Q: What does vdW-DF-cx give for Al2Ca in P6/mmm (initial symmetry P6/mmm) (remark: without LO-TO splitting)?
A: The maximum zone-center phonon frequency (no LO-TO splitting) is 352 cm-1.

Q: What does PET-OMat-S (machine-learned potential) give for Sn2Ni5Pd in Pmm2 (remark: without LO-TO splitting)?
A: The maximum zone-center phonon frequency (no LO-TO splitting) is 246 cm-1.

Q: What does PET-MAD-S 1.6 (machine-learned potential) give for a sheet of SnS2 (+3% equibiaxial in-plane strain) (remark: without LO-TO splitting)?
A: The maximum zone-center phonon frequency (no LO-TO splitting) is 348 cm-1.

Task: estimate the r²SCAN result for Tl3SbS3 in R3m (+1.5% uniaxial strain along [11-20]) (remark: without LO-TO splitting).
Answer: maximum zone-center phonon frequency (no LO-TO splitting) 323 cm-1
In experiments on unstrained Tl3SbS3 (R3m), the highest zone-centre phonon is 326 cm⁻¹ (powder, 77 K, infrared absorption).

Q: What does MACE-MPA-0 (machine-learned potential) give for ordered Cd0.25Zn0.75O in Amm2 (remark: without LO-TO splitting)?
A: The maximum zone-center phonon frequency (no LO-TO splitting) is 515 cm-1.

Q: What does SevenNet-l3i5 (machine-learned potential) give for Zr3Ge3N8 in R3 (remark: doubtful: it relaxed to a cell whose proportions differ from the given one's by over 8%; without LO-TO splitting)?
A: The maximum zone-center phonon frequency (no LO-TO splitting) is 761 cm-1.

Q: What does EAM (force field) give for fluorite-type CuAl2 (remark: without LO-TO splitting)?
A: The maximum zone-center phonon frequency (no LO-TO splitting) is 234 cm-1.

Q: What does PBEsol give for TaLuO4 in P-4m2 (10 GPa) (remark: without LO-TO splitting)?
A: The maximum zone-center phonon frequency (no LO-TO splitting) is 701 cm-1.

Task: estimate the r²SCAN result for HfSiC2 in R3m (remark: without LO-TO splitting).
Answer: maximum zone-center phonon frequency (no LO-TO splitting) 789 cm-1

Q: What does SevenNet-0 (machine-learned potential) give for Ta6CN2 in P312 (remark: without LO-TO splitting)?
A: The maximum zone-center phonon frequency (no LO-TO splitting) is 549 cm-1.

Q: What does PBE give for Cu2YPS2 in I4/mmm (remark: without LO-TO splitting)?
A: The maximum zone-center phonon frequency (no LO-TO splitting) is 312 cm-1.

Task: estimate the PBE result for α-Ti (remark: without LO-TO splitting).
Answer: maximum zone-center phonon frequency (no LO-TO splitting) 180 cm-1

Task: estimate the Tersoff (force field) result for SiO2 in Imma ((100)-plane biaxial strain: +0.8%) (remark: without LO-TO splitting).
Answer: maximum zone-center phonon frequency (no LO-TO splitting) 1228 cm-1
When unstrained SiO2 (P42/mnm) is measured, the highest zone-centre phonon is 966.2 cm⁻¹ (Raman).

Task: estimate the PET-OMat-S (machine-learned potential) result for Co3Ru2Si10 in I4/mmm (remark: without LO-TO splitting).
Answer: maximum zone-center phonon frequency (no LO-TO splitting) 372 cm-1

Q: What does PBE+SOC give for YInCs2Br6 in Fm-3m (constrained to the Cs2NaYBr6 lattice) (remark: without LO-TO splitting)?
A: The maximum zone-center phonon frequency (no LO-TO splitting) is 200 cm-1.

Task: estimate the PBE+D3(BJ) result for Sb2Se2Te in R-3m (uniaxially strained by -1.5% along [1-100], zero transverse strain) (remark: without LO-TO splitting).
Answer: maximum zone-center phonon frequency (no LO-TO splitting) 196 cm-1

Task: estimate the PBE result for cubic perovskite TiSrO3 (-1% uniaxial strain parallel to [001]) (remark: without LO-TO splitting).
Answer: maximum zone-center phonon frequency (no LO-TO splitting) 527 cm-1
When unstrained TiSrO3 (cubic perovskite, Pm-3m) is measured, the highest zone-centre phonon is 544 cm⁻¹ (single crystal, 300 K, infrared ellipsometry).

Task: estimate the r²SCAN result for C15 TaV2 in Fd-3m (+3.6% biaxial strain in the (001) plane) (remark: without LO-TO splitting).
Answer: maximum zone-center phonon frequency (no LO-TO splitting) 348 cm-1

Task: estimate the SevenNet-0 (machine-learned potential) result for Ti3SnS8 in P-4 (remark: without LO-TO splitting).
Answer: maximum zone-center phonon frequency (no LO-TO splitting) 411 cm-1

Task: estimate the rigid-ion Morse (force field) result for Co2MgO3 in P3m1 (remark: without LO-TO splitting).
Answer: maximum zone-center phonon frequency (no LO-TO splitting) 668 cm-1

Task: estimate the PET-MAD-S 1.6 (machine-learned potential) result for AlGaIn2Sb4 in P3m1 (remark: without LO-TO splitting).
Answer: maximum zone-center phonon frequency (no LO-TO splitting) 313 cm-1

Q: What does MEAM (force field) give for Cr2Fe2Ni in Fmm2 (remark: without LO-TO splitting)?
A: The maximum zone-center phonon frequency (no LO-TO splitting) is 268 cm-1.

Task: estimate the PBE result for ordered In0.5Ga0.5Sb in P3m1 (remark: without LO-TO splitting).
Answer: maximum zone-center phonon frequency (no LO-TO splitting) 195 cm-1

Q: What does LDA give for ZnSiN2 in R3m ((0001)-plane biaxial strain: -2.4%) (remark: without LO-TO splitting)?
A: The maximum zone-center phonon frequency (no LO-TO splitting) is 1046 cm-1.

Q: What does PBE give for TaNbN2 in P4/mmm (remark: without LO-TO splitting)?
A: The maximum zone-center phonon frequency (no LO-TO splitting) is 480 cm-1.

Q: What does MACE-MPA-0 (machine-learned potential) give for ZrHfPb2O6 in P4/mmm (remark: without LO-TO splitting)?
A: The maximum zone-center phonon frequency (no LO-TO splitting) is 768 cm-1.

Q: What does PET-OMat-S (machine-learned potential) give for Sn2PbSi in Pmm2 (remark: without LO-TO splitting)?
A: The maximum zone-center phonon frequency (no LO-TO splitting) is 289 cm-1.

Q: What does SevenNet-0 (machine-learned potential) give for TaNbCo6 in P4/mmm (remark: without LO-TO splitting)?
A: The maximum zone-center phonon frequency (no LO-TO splitting) is 205 cm-1.

Q: What does PET-MAD-S 1.6 (machine-learned potential) give for Ti4MoC2N3 in R3m (remark: without LO-TO splitting)?
A: The maximum zone-center phonon frequency (no LO-TO splitting) is 646 cm-1.

Q: What does MACE-MPA-0 (machine-learned potential) give for rock salt TiC in Fm-3m (remark: without LO-TO splitting)?
A: The maximum zone-center phonon frequency (no LO-TO splitting) is 461 cm-1.

Task: estimate the PET-OMat-S (machine-learned potential) result for MnAg2GeS4 in I-42m (remark: not the ground state; without LO-TO splitting).
Answer: maximum zone-center phonon frequency (no LO-TO splitting) 385 cm-1

Task: estimate the PET-OMat-S (machine-learned potential) result for W2TeO9 in Cmmm (remark: without LO-TO splitting).
Answer: maximum zone-center phonon frequency (no LO-TO splitting) 944 cm-1